Ca₂Zn₄AlSn₃ (space group C222, orthorhombic)
functional: PBEsol
remark: doubtful: it relaxed to a cell whose proportions differ from the given one's by over 8%
average volume per atom: 21.6 A^3/atom

Pd4Pt4SiGe3 (space group I4mm)
functional: HSE06
average volume per atom: 15.6 A^3/atom

Nb₂MoAl (space group Ama2, orthorhombic)
functional: r2SCAN
average volume per atom: 16.6 A^3/atom

Au₂CdSiSe₄ (space group Pmn2₁, orthorhombic)
functional: r2SCAN
average volume per atom: 25.8 A^3/atom

barium hexafluorostannate (space group Fm-3m, cubic)
functional: HSE06
average volume per atom: 23.7 A^3/atom

CeRu2P2 (space group I4/mmm)
functional: r2SCAN
average volume per atom: 16.0 A^3/atom

Ga₃Al₂As₄Sb (space group C2, monoclinic)
functional: HSE06
average volume per atom: 24.0 A^3/atom

Sn3PbSe2Te2 (space group Fmm2)
functional: PET-OMat-S (machine-learned potential)
average volume per atom: 31.9 A^3/atom

CuIn₆Sb₂ (space group P-62m, hexagonal)
functional: r2SCAN
average volume per atom: 25.5 A^3/atom

In₃S₄ (space group Fd-3m, cubic)
functional: rMS-RPBEl
average volume per atom: 24.9 A^3/atom
lab value: volume = 22.02 Å³/atom (diffraction)

La₅CoAu₂ (space group Pbam, orthorhombic)
functional: r2SCAN
average volume per atom: 29.1 A^3/atom

V3Mo2 (space group R-3m)
functional: PBEsol
average volume per atom: 13.8 A^3/atom

antiperovskite Na₃TeH
functional: MACE-MPA-0 (machine-learned potential)
average volume per atom: 21.2 A^3/atom

CoMg₂In₂ (space group P4/mmm, tetragonal)
functional: PET-OMat-S (machine-learned potential)
average volume per atom: 23.7 A^3/atom

Y3Sc7 (space group C2/m)
functional: PET-MAD-S 1.6 (machine-learned potential)
average volume per atom: 27.5 A^3/atom

Pt₂S₃Se (space group Cm, monoclinic)
functional: HSE06+D3
average volume per atom: 19.1 A^3/atom

CaPdTeO6 (space group P312)
functional: r2SCAN
average volume per atom: 12.9 A^3/atom

BaPd₂Ge (space group R-3m, rhombohedral)
functional: PBEsol
average volume per atom: 22.8 A^3/atom

Rb₂TeCl₂Br₄ (space group I4/m, tetragonal)
functional: PET-OMAD-S (machine-learned potential)
average volume per atom: 32.9 A^3/atom

Y₂ScRh₃ (space group Cmmm, orthorhombic)
functional: PBEsol
average volume per atom: 18.3 A^3/atom

Ta₈Ga₂AlGeC₄ (space group Imm2, orthorhombic)
functional: PET-OMAD-S (machine-learned potential)
average volume per atom: 14.0 A^3/atom

Ta₅VMo₄ (space group P4/mmm, tetragonal)
functional: SevenNet-0 (machine-learned potential)
average volume per atom: 16.7 A^3/atom

BaPdIn (space group P-62m, hexagonal)
functional: PBEsol
average volume per atom: 25.9 A^3/atom

Nb₃Se₄ (space group P6₃/m, hexagonal)
functional: PBEsol
average volume per atom: 21.1 A^3/atom
lab value: volume = 21.48 Å³/atom (diffraction)